DFT results

We ran DFT (PBEsol) on CaMgSi (No. 186) and found that its density is 2.308 g/cm³, its mean distance to the nearest neighbour is 2.817 Å, its lattice constant a is 4.593 Å, its lattice constant c is 7.285 Å and its mean distance from the Si site to its 10 nearest neighbours is 3.059 Å.
When Li (Im-3m) (-2.4% uniaxial strain along [001]) is calculated with rev-vdW-DF2, the volume is 20.2 Å³/atom. Experiment gives unstrained Li (Im-3m) a volume of 21.05 Å³/atom (20 K, diffraction).
We ran r²SCAN+rVV10 on HgSnGaF6 (No. 143) and found that its volume is 14.0 Å³/atom.
We ran DFT (PBEsol) on Sc5SbBi4 (Immm) (remark: without LO-TO splitting) and found that its highest zone-center phonon is 209 cm-1.